Simulation summary

Task: estimate the hybrid DFT (HSE06) result for ScPtZn (P-62m).
Answer: average volume per atom 17 Å³ per atom

Task: estimate the hybrid DFT (HSE06) result for Te2SeSO8 (Cm).
Answer: average volume per atom 16 Å³ per atom

Q: What does PET-MAD-S 1.6 (machine-learned potential) give for TaIr (P4/mmm)?
A: The average volume per atom is 16 Å³ per atom.
Experiment gives TaIr (Pmma) a volume of 15.47 Å³/atom (diffraction).

Task: estimate the PET-MAD-S 1.6 (machine-learned potential) result for Ti3Ru4Al (R-3m).
Answer: average volume per atom 14 Å³ per atom

Task: estimate the DFT (r2SCAN) result for Au2CuSbSe4 (I-42m) (under 0.5 GPa).
Answer: average volume per atom 25 Å³ per atom

Q: What does MACE-MPA-0 (machine-learned potential) give for ordered Hf0.5Zr0.5RuSb (P-4m2)?
A: The average volume per atom is 21 Å³ per atom.

Task: estimate the MS1 result for NbAl (Cmmm).
Answer: average volume per atom 17 Å³ per atom

Task: estimate the DFT-PBEsol result for Cs2VF4 (I4/mmm).
Answer: average volume per atom 19 Å³ per atom